MgCdSe2 (No. 156) was studied in r2SCAN, where its atomic volume equals 27.6 A^3/atom.
Be2BiBr (No. 156) was studied in RPBE+D3, where its atomic volume equals 24.8 A^3/atom.
Within MACE-MPA-0+D3(BJ) (machine-learned potential), Cd3HgS4 (P3m1) (+2% uniaxial strain along [11-20]) is found to have an atomic volume of 25.6 A^3/atom.
KMgYN2 (No. 115) was studied in LDA, where its atomic volume equals 20.6 A^3/atom.
Within r2SCAN, Mg3ZnS3Se (Pm) is found to have an atomic volume of 22.7 A^3/atom.
MgHgSe2 (No. 115) was studied in PBEsol+D3(BJ), where its atomic volume equals 26.5 A^3/atom.
LiSb2 (No. 63) ((100)-plane biaxial strain: +1.5%) was studied in PBEsol, where its atomic volume equals 23.9 A^3/atom.
Y2FeAlO6 (No. 123) (external pressure of 12 GPa) was studied in CHGNet 0.3.0 (machine-learned potential), where its atomic volume equals 10.4 A^3/atom.
Within PET-MAD-S 1.6 (machine-learned potential), HfTiN2 (No. 5) is found to have an atomic volume of 10.7 A^3/atom.
one-dimensional long-period superstructure PdCu3 (No. 123) (external pressure of 1.5 GPa) was studied in PBEsol, where its atomic volume equals 12.1 A^3/atom. Experiment gives PdCu3 (P4mm) at ambient pressure a volume of 12.61 Å³/atom (diffraction).
K3BiNb2O9 (No. 99) was studied in PET-OMAD-S (machine-learned potential), where its atomic volume equals 13.4 A^3/atom.
InAlSb2 (No. 115) ((001)-plane biaxial strain: -0.75%) was studied in TPSS, where its atomic volume equals 32.4 A^3/atom.
TaSi5C6 (No. 156) ((0001)-plane biaxial strain: +3%) was studied in PBE, where its atomic volume equals 11.8 A^3/atom.
Within r2SCAN, CrO (P42/mmc) is found to have an atomic volume of 11.6 A^3/atom.
PbZn2PAs (No. 99) was studied in PET-OMat-S (machine-learned potential), where its atomic volume equals 24.2 A^3/atom.
In2YAlN4 (No. 40) was studied in PET-OMat-S+D3(BJ) (machine-learned potential), where its atomic volume equals 14.8 A^3/atom.
LiAsO3 (No. 167) was studied in LDA, where its atomic volume equals 10.2 A^3/atom. As measured, LiAsO3 (R-3) has a volume of 9.48 Å³/atom (diffraction).
Within RPBE, Sc5GaN6 (No. 10) is found to have an atomic volume of 11.5 A^3/atom.
HfZr4Ti3Si8 (No. 6) ((001)-plane biaxial strain: +1.5%) was studied in PBE, where its atomic volume equals 17.0 A^3/atom.
Within PBE, Cu2ZnTiS4 (No. 82) is found to have an atomic volume of 19.3 A^3/atom.
Within PBEsol, hcp Fe (P63/mmc) (+1.5% biaxial strain in the (0001) plane) is found to have an atomic volume of 10.0 A^3/atom. Measurements on unstrained Fe (Im-3m) find a volume of 11.78 Å³/atom (diffraction).
monoclinic GaInO3 (C2/m) was studied in PBE, where its atomic volume equals 12.9 A^3/atom. Experiment gives GaInO3 (P63/mmc) a volume of 11.42 Å³/atom (diffraction).
Si2SnGe (No. 157) was studied in r2SCAN, where its atomic volume equals 24.1 A^3/atom.
GeBi2Te4 (No. 166) was studied in rev-vdW-DF2, where its atomic volume equals 31.5 A^3/atom. In experiments on it, the volume is 29.61 Å³/atom (diffraction).
RhCu3 (No. 67) was studied in vdW-DF, where its atomic volume equals 13.5 A^3/atom.
Sc2InN3 (P4/mmm) (+4.5% uniaxial strain along [001]) was studied in r2SCAN, where its atomic volume equals 12.1 A^3/atom.
SnGeO4 (No. 65) was studied in MACE-MPA-0 (machine-learned potential), where its atomic volume equals 11.1 A^3/atom.
BaSrZrTiO6 (No. 216) ((001)-plane biaxial strain: -1%) was studied in r2SCAN, where its atomic volume equals 13.2 A^3/atom.
Cs2Ni3P2I2 (No. 42) (external pressure of 1 GPa) was studied in PBEsol, where its atomic volume equals 26.7 A^3/atom.
Within MACE-MPA-0 (machine-learned potential), ZnGeO3 (No. 15) is found to have an atomic volume of 12.5 A^3/atom.
Within PET-MAD-S 1.6 (machine-learned potential), MoNbAl4 (P2) is found to have an atomic volume of 15.9 A^3/atom.
Within PET-OMat-S+D3(BJ) (machine-learned potential), LaGaO3 (No. 194) (external pressure of 3 GPa) is found to have an atomic volume of 13.9 A^3/atom. Experiment gives LaGaO3 (Pnma) at ambient pressure a volume of 11.78 Å³/atom (diffraction).